CaK4Te3 (I4/mcm) by DFT-PBE => calculated E_gap 1.61 eV
Cs2KTiF6 (Immm) by r2SCAN+U => calculated E_gap 1.98 eV
VTa2HfO6 (P-1) by DFT-PBE => calculated E_gap 0.75 eV
ThCaTl2Te4 (I-42m) by r2SCAN+rVV10 => calculated E_gap 0.85 eV
Eu4CaF10 (Immm) by DFT-r2SCAN => calculated E_gap 0.17 eV
Mn2CaF6 (C2/c) by DFT-HSE06 => calculated E_gap 5.81 eV
CsCr3As3 (P21/m) by DFT-HSE06 => calculated E_gap 0.00 eV
Lu2OSe2 (P21/c) by DFT-HSE06 => calculated E_gap 3.06 eV
TcBaP (P4/nmm) by DFT-r2SCAN => calculated E_gap 0.00 eV
Y3LuS4I4 (Cmm2) by DFT-HSE06 => calculated E_gap 3.50 eV
ZrNI (P-3m1) by DFT-HSE06 => calculated E_gap 1.43 eV
elpasolite InNaCs2F6 by DFT-PBE => calculated E_gap 5.33 eV
CuBi2O2Br3 (P-4) by DFT-HSE06 => calculated E_gap 1.56 eV
Al2AgLiTe4 (I-42m) by DFT-HSE06 => calculated E_gap 2.02 eV
HfCs2Te2Se (Cmc21) by DFT-HSE06 => calculated E_gap 1.93 eV
PbYO2Br (I4mm) by DFT-HSE06 => calculated E_gap 4.04 eV
OsGdB2 (Pnma) by DFT-r2SCAN => calculated E_gap 0.00 eV
AlRh2Mn2 (I4/mmm) by DFT-r2SCAN => calculated E_gap 0.00 eV
Mg3BN3 (R-3c) by DFT-HSE06 => calculated E_gap 2.46 eV
BiSeI (P3m1) by DD-RSH-CAM with spin-orbit coupling => calculated E_gap 0.88 eV; vs lab value: BiSeI (SbSI type, Pnma): band gap = 1.32 eV
TlSbSe2 (P21/m) by DFT-HSE06 => calculated E_gap 1.02 eV; vs lab value: TlSbSe2 (monoclinic, P21): band gap = 0.82 eV (single crystal)
GaNaRb2As2 (Pccm) by rev-vdW-DF2 => calculated E_gap 0.64 eV
Sn2NaCs (C2/c) by DFT-HSE06 => calculated E_gap 1.10 eV
wurtzite GaP (P63mc) by DFT-HSE06 => calculated E_gap 2.13 eV; vs lab value: GaP (P63mc): band gap = 2.19 eV (nanostructure, film, 10 K, photoluminescence excitation)
TlBaI3 (Cmcm) by r2SCAN+rVV10 => calculated E_gap 3.59 eV
CsBrF4 (I4/mcm) by DFT-PBE => calculated E_gap 3.35 eV
CrMnCsTe2 (I-4m2) by DFT-HSE06 => calculated E_gap 1.48 eV
RuPd2 (P-3m1) by DFT (LDA) => calculated E_gap 0.00 eV
CrVO4-type VInO4 by DFT-HSE06 => calculated E_gap 4.71 eV
YAgS2 (I41md) by DFT-HSE06 => calculated E_gap 1.88 eV
LiAuCl2 (R-3m) by DD-r2SCANH with spin-orbit coupling => calculated E_gap 5.01 eV
Be7Os3B7 (Cm) by DFT-r2SCAN => calculated E_gap 0.00 eV